DFT results

| Formula | Symmetry | Method | Atomic volume [Å³/atom] | measured |
|---|---|---|---|---|
| delta-cesium lead triiodide | Pnma | LAK | 47.7 | volume = 44.51 Å³/atom (295 K, diffraction) |